Q: What does RPBE give for tetragonal TiPbO3 (uniaxial strain ε = -1.5% along [001])?
A: The theoretical band gap is 1.73 eV.

Task: estimate the DFT (PBEsol) result for cubic perovskite NbSrO3 [Pm-3m].
Answer: volume 13.0 Å³ per atom
In the lab, NbSrO3 (Pnma) shows a volume of 13.07 Å³/atom (diffraction).

Q: What does DFT (PBE) give for tetragonal SnHfSr2O6 [I4/m] (remark: doubtful)?
A: The hole mass (harmonic mean over directions) is 2.100 m_e.

Task: estimate the DFT-LDA result for rhombohedral Ni3CoSi8 [R-3m] (uniaxial strain ε = -2% along [100]).
Answer: density of states within about 0.4 eV of the Fermi level 0.209 states/eV per atom, energy relative to the unstrained cell 2.860 meV/atom and uniaxial stress, positive in tension -3.839 GPa

Task: estimate the DFT (PBE) result for hexagonal close-packed Cd (+1% equibiaxial strain in (0001)).
Answer: volume 22.9 Å³ per atom
Experiment gives unstrained Cd (P63/mmc) a volume of 21.59 Å³/atom (diffraction).

Q: What does DFT (PBEsol) give for monoclinic SnSi5Ge6 [C2] (+1% equibiaxial strain in (010))?
A: The longest distance from Si to its first shell of neighbours is 2.448 Å and the strain normal to the (010) plane is -0.788 %.

Task: estimate the SevenNet-0 (machine-learned potential) result for MgCdZn2Te4 [Cm].
Answer: formation energy -0.59 eV per atom

Task: estimate the DFT-LDA result for rhombohedral Al4CuPt3 [R3].
Answer: density of states within about 0.2 eV of the Fermi level 0.237 states/eV per atom